Simulation summary

Q: What does PET-OMAD-S (machine-learned potential) give for Al7In (P4/mmm, no. 123)?
A: The volume is 17.4 Å³/atom.

Task: estimate the rev-vdW-DF2 result for HfMoW2Si5 (Cm, no. 8).
Answer: density of states within about 0.2 eV of the Fermi level 0.066 states/eV per atom

Task: estimate the GGA-PBEsol result for SnMn4N4 (P-43m, no. 215) (remark: doubtful).
Answer: formation energy -0.03 eV/atom

Q: What does MACE-MPA-0 (machine-learned potential) give for Ag2SnWS6 (R3)?
A: The formation energy is -0.17 eV/atom.

Task: estimate the Tersoff (force field) result for GeSi9 (R3m, no. 160) ((0001) in-plane biaxial strain of +3%, no out-of-plane cell relaxation).
Answer: energy relative to the unstrained cell 25.30 meV/atom and mean in-plane stress, positive in tension 6.256 GPa

Q: What does GGA-PBEsol give for BiCuCs2Br6 (P4/mmm, no. 123) (remark: doubtful)?
A: The density of states within about 0.2 eV of the Fermi level is 0.177 states/eV per atom.

Task: estimate the LDA result for Sn3SiGe2 (Imm2, no. 44) ((001) in-plane biaxial strain of +2%, no out-of-plane cell relaxation).
Answer: theoretical band gap 0.00 eV

Task: estimate the SCAN result for Si3C2Ge (Pmm2) (+1.6% biaxial strain in the (010) plane) (remark: doubtful).
Answer: density of states within about 0.4 eV of the Fermi level 0.132 states/eV per atom

Task: estimate the GGA-PBEsol result for GaInP2 (P3m1, no. 156) (+2% [0001] uniaxial strain).
Answer: volume 22.9 Å³/atom

Q: What does LDA give for AlCuPt (F-43m, no. 216)?
A: The formation energy is -0.40 eV/atom.

Task: estimate the PBE0@PBE result for Al2LuLaO6 (R32, no. 155) (remark: doubtful).
Answer: theoretical smallest direct gap 7.852 eV

Task: estimate the GGA-PBE result for Ti2ZrHfO8 (I-4m2, no. 119).
Answer: volume 12.4 Å³/atom

Q: What does BLYP give for zirconium silicate (ZrSiO4) (Cmmm, no. 65)?
A: The volume is 10.8 Å³/atom.
As measured, ZrSiO4 (I41/amd) has a volume of 10.97 Å³/atom (diffraction).

Q: What does r²SCAN give for V2CN (P4/mmm, no. 123) ((110) in-plane biaxial strain of -2.4%, no out-of-plane cell relaxation)?
A: The density of states within about 0.2 eV of the Fermi level is 0.595 states/eV per atom, the mean Fermi velocity is 5.005 10⁵ m/s, the energy relative to the unstrained cell is 28.75 meV/atom and the mean in-plane stress, positive in tension is -23.19 GPa.

Task: estimate the r²SCAN result for LiLaHfTiO6 (F-43m) (at 10 GPa).
Answer: theoretical smallest direct gap 3.021 eV

Task: estimate the r²SCAN+rVV10 result for MoVS3Se (P3m1, no. 156).
Answer: density of states within about 0.2 eV of the Fermi level 0.095 states/eV per atom, spin polarisation near the Fermi level -48.11 % and largest spin moment on one atom 0.856 μB

Q: What does GGA-PBEsol give for gamma-lithium metaborate (-0.5% [001] uniaxial strain)?
A: The volume is 7.2 Å³/atom.
Experimentally, unstrained LiBO2 (P21/c) has a volume of 9.26 Å³/atom (diffraction).

Task: estimate the rigid-ion Morse (force field) result for SnMg4SiO8 (F-43m, no. 216) ((001)-plane biaxial strain: +1.5%).
Answer: energy relative to the unstrained cell 2.536 meV/atom and mean in-plane stress, positive in tension 2.457 GPa

Q: What does GGA-PBEsol give for rutile-type silica?
A: The theoretical band gap is 5.17 eV.
Experimentally, it has an optical gap of 8.75 eV (single crystal, 290 K, optical absorption threshold).

Task: estimate the rSCAN result for luzonite AlGa3As4 (P-43m, no. 215) (at 2 gigapascals).
Answer: volume 22.3 Å³/atom

Task: estimate the GGA-PBEsol result for HgCdSSe (R3m, no. 160) (at 4 gigapascals).
Answer: volume 25.2 Å³/atom

Task: estimate the SevenNet-l3i5 (machine-learned potential) result for SnZrPbBaO6 (Pmm2, no. 25).
Answer: formation energy -2.31 eV/atom

Q: What does GGA-PBEsol give for Al2GaScO6 (R32, no. 155) (R32 atomic arrangement with 75% mixed pairs)?
A: The volume is 9.6 Å³/atom.

Q: What does LDA give for HfSi2C3 (Cmc2_1, no. 36) (remark: doubtful: it includes the strain energy of another functional's geometry)?
A: The formation energy is -0.20 eV/atom.